Computed values

When InSb is calculated with r2SCAN, the volume is 35.2 Å³/atom. Measurements on it find a volume of 33.98 Å³/atom (diffraction). We ran TASK on Sr₂ScO₃H (I4mm) and found that its hole mass (harmonic mean over directions) is 1.686 m_e. We ran r2SCAN+D3(BJ) on Hf₂TiS₂Se₄ (P3m1) (under biaxial strain of -4.5% in the (0001) plane) and found that its density of states within about 0.2 eV of the Fermi level is 0.158 states/eV per atom, its energy relative to the unstrained cell is 48.33 meV/atom and its mean in-plane stress, positive in tension is -7.941 GPa. We ran r2SCAN on Be₂Sn₂P₃As (C2) (remark: doubtful) and found that its static permittivity is 12.2. When Ga₄N₃As (Pmm2) is calculated with PET-OMAD-S (machine-learned potential), the lowest optical phonon at the zone centre (negative if imaginary) is 96.15 cm⁻¹. We ran PBEsol on TiTa₃ (Cmcm) and found that its computed band gap is 0.00 eV. When ZrPd (P4/nmm) is calculated with PBEsol+SOC, the lowest optical phonon at the zone centre (negative if imaginary) is 111.0 cm⁻¹. When AsSBr (P2₁/m) is calculated with PBEsol+D3, the energy of formation is -0.53 eV/atom. We ran PET-OMAD-S (machine-learned potential) on chalcopyrite CuGaS₂ and found that its elastic constant C44 is 48.36 GPa, its highest zone-centre vibration of the computed cell is 350.6 cm⁻¹, its Poisson's ratio (Hill average) is 0.320, its longitudinal speed of sound in a polycrystal is 5.351 km/s, its transverse speed of sound in a polycrystal is 2.751 km/s and its elastic Debye temperature is 348.3 K. In the lab, it shows a Debye temperature of 356 K (limit T to 0 K). When SrIn₂P₂ (R-3m) is calculated with HSE06, the computed band gap is 0.85 eV. We ran PBEsol on A15 V₃Si (Pm-3n) (remark: doubtful: the cell's symmetry or starting geometry may have kept it from a lower structure; without LO-TO splitting) and found that its top optical phonon is 353 cm-1. We ran HSE06 on Ir₂CuGa (Fm-3m) (remark: without LO-TO splitting) and found that its top optical phonon is 233 cm-1.